Crystal & Symmetry & System & Theory & Result & measured \\
\hline
Ho2PrCr6Bi6 & C2 & - & GGA-PBE & length of lattice vector a 16.75 Å; lattice constant b 6.020 Å; lattice constant c 8.286 Å; ∠(a, c) of the conventional cell 114.8 ° & - \\
CoAl3 & Pm-3m & +3% [111] uniaxial strain & GGA-PBEsol & length of lattice vector a 3.778 Å; mass per unit volume 4.312 g cm⁻³; average nearest-neighbor distance 2.637 Å; d_min(Co–first shell) 2.637 Å; maximum first-shell Co–neighbour separation r_max 2.705 Å & - \\
ordered W0.5Mo0.5Te2 & C2/m & -0.75% [010] uniaxial strain & rev-vdW-DF2 & length of lattice vector a 28.86 Å; lattice constant b 3.509 Å; lattice constant c 6.134 Å; mass per unit volume 8.647 g cm⁻³; average nearest-neighbor distance 2.731 Å; d_min(W–first shell) 2.733 Å & - \\
ordered W0.25Mo0.75S2 & P-6m2 & +0.75% [11-20] uniaxial strain & PBE+D3(BJ) & length of lattice vector a 3.151 Å; lattice constant c 24.14 Å; mass per unit volume 5.799 g cm⁻³; average nearest-neighbor distance 2.399 Å; d_min(Mo–first shell) 2.397 Å; maximum first-shell Mo–neighbour separation r_max 2.404 Å & - \\
NdB6 & Pm-3m & external pressure of 2.5 GPa & GGA-PBEsol & length of lattice vector a 4.085 Å; mass per unit volume 5.092 g cm⁻³; average nearest-neighbor distance 1.824 Å; average distance from the Nd site to its 24 nearest neighbors 3.001 Å & NdB6 (Pm-3m) at ambient pressure: a = 4.125 Å (polycrystal), density 4.93 g/cm³ \\
ordered Si0.5Sn0.5 & P6_3mc & - & GGA-PBEsol & length of lattice vector a 4.225 Å; lattice constant c 6.962 Å; mass per unit volume 4.529 g cm⁻³; average nearest-neighbor distance 2.592 Å; d_min(Sn–first shell) 2.592 Å; maximum first-shell Sn–neighbour separation r_max 2.606 Å & - \\
NbMo3C2N2 & P3m1 & biaxially strained by +3.6% in the (0001) plane & r2SCAN meta-GGA & length of lattice vector a 3.009 Å; lattice constant c 11.23 Å; mass per unit volume 8.160 g cm⁻³; average nearest-neighbor distance 2.205 Å; d_min(Mo–first shell) 2.175 Å; maximum first-shell Mo–neighbour separation r_max 2.280 Å & - \\
NiNbO3 & P1 & - & PBE+U & length of lattice vector a 5.212 Å; lattice constant b 5.226 Å; lattice constant c 5.669 Å & - \\
ordered In0.5Al0.5SnO3 & R3 & - & GGA-PBEsol & length of lattice vector a 5.441 Å; lattice constant c 14.42 Å; mass per unit volume 6.403 g cm⁻³; average nearest-neighbor distance 2.008 Å; d_min(Sn–first shell) 2.065 Å; maximum first-shell Sn–neighbour separation r_max 2.247 Å & - \\
Fe3Ni3C2 & C2 & - & GGA-PBEsol & length of lattice vector a 7.806 Å; lattice constant b 4.571 Å; lattice constant c 4.306 Å; mass per unit volume 7.948 g cm⁻³; average nearest-neighbor distance 1.877 Å; ∠(a, c) of the conventional cell 90.33 ° & - \\
AlN & - & +3% [11-20] uniaxial strain & GGA-PBEsol & length of lattice vector a 3.116 Å; lattice constant c 4.950 Å; mass per unit volume 3.210 g cm⁻³; average nearest-neighbor distance 1.895 Å; d_min(N–first shell) 1.895 Å; maximum first-shell N–neighbour separation r_max 1.908 Å & unstrained AlN (wurtzite, P63mc): a = 3.112 Å (300 K), density 3.3 g/cm³ (298 K) \\
Ho3Ag3Mn2S8 & P-4 & - & GGA-PBE & length of lattice vector a 5.728 Å; lattice constant c 12.21 Å & - \\
β-Hg & I4/mmm & - & GGA-PBEsol & length of lattice vector a 3.803 Å; lattice constant c 3.329 Å; mass per unit volume 13.84 g cm⁻³; average nearest-neighbor distance 3.162 Å & a = 3.991 Å (β, tetragonal, 72 K), density 14.77 g/cm³ (body-centred tetragonal, 77 K, phase obtained after pressure) \\
AsAl2BN4 & Pm & - & GGA-PBE & length of lattice vector a 5.188 Å; lattice constant b 2.884 Å; lattice constant c 5.222 Å; mass per unit volume 4.159 g cm⁻³; average nearest-neighbor distance 1.766 Å; ∠(a, c) of the conventional cell 90.42 ° & - \\
Si4CGe3 & Amm2 & -1% [010] uniaxial strain & GGA-PBEsol & length of lattice vector a 3.687 Å; lattice constant b 7.443 Å; lattice constant c 10.61 Å; mass per unit volume 3.905 g cm⁻³; average nearest-neighbor distance 2.197 Å; d_min(C–first shell) 2.088 Å & - \\
PbSO3 & P2_1/m & biaxially strained by +2.25% in the (010) plane & GGA-PBEsol & length of lattice vector a 4.575 Å; lattice constant b 5.238 Å; lattice constant c 6.458 Å; mass per unit volume 6.410 g cm⁻³; average nearest-neighbor distance 1.750 Å; d_min(O–first shell) 1.542 Å & PbSO3 (P21/m): a = 4.505, b = 5.333, c = 6.405 Å (X-ray diffraction, on the paper's own axes); unstrained PbSO3 (scotlandite, P21/m): density 6.37 g/cm³ \\
ordered Ge0.25Si0.75C & R3m & external pressure of 10 GPa & GGA-PBEsol & length of lattice vector a 2.881 Å; lattice constant c 34.51 Å; mass per unit volume 4.114 g cm⁻³; average nearest-neighbor distance 1.804 Å; d_min(C–first shell) 1.728 Å; maximum first-shell C–neighbour separation r_max 1.963 Å & - \\
In2GaN3 & Pm & -2.4% uniaxial strain along [010] & GGA-PBEsol & length of lattice vector a 5.985 Å; lattice constant b 3.317 Å; lattice constant c 8.399 Å; mass per unit volume 6.802 g cm⁻³; average nearest-neighbor distance 2.029 Å; d_min(Ga–first shell) 1.957 Å & - \\
VMoN2 & P4/mmm & external pressure of 9 GPa & GGA-PBEsol & length of lattice vector a 2.950 Å; lattice constant c 4.151 Å; mass per unit volume 8.041 g cm⁻³; average nearest-neighbor distance 2.076 Å; d_min(Mo–first shell) 2.076 Å; maximum first-shell Mo–neighbour separation r_max 2.086 Å & - \\
TiMo & Cmmm & - & GGA-PBE & length of lattice vector a 3.176 Å; lattice constant b 4.673 Å; lattice constant c 4.301 Å; mass per unit volume 7.481 g cm⁻³; average nearest-neighbor distance 2.674 Å & - \\
LaCo9In2 & P4/mbm & - & GGA-PBE & length of lattice vector a 8.334 Å; lattice constant c 4.888 Å & - \\
MnFe7 & Cmmm & biaxially strained by +0.5% in the (010) plane & GGA-PBEsol & length of lattice vector a 2.792 Å; lattice constant b 3.914 Å; lattice constant c 15.90 Å; mass per unit volume 8.524 g cm⁻³; average nearest-neighbor distance 2.404 Å; d_min(Mn–first shell) 2.404 Å & - \\
TaIrO4 & P21/c & at 10 GPa & r2SCAN meta-GGA & length of lattice vector a 4.944 Å; lattice constant b 4.907 Å; lattice constant c 4.921 Å; mass per unit volume 12.16 g cm⁻³; average nearest-neighbor distance 1.994 Å; d_min(Ta–first shell) 1.977 Å & - \\
MoTeO6 & Pmn2_1 & - & rev-vdW-DF2 & length of lattice vector a 3.779 Å; lattice constant b 13.55 Å; lattice constant c 3.809 Å; mass per unit volume 5.440 g cm⁻³; average nearest-neighbor distance 1.844 Å; d_min(Te–first shell) 1.831 Å & - \\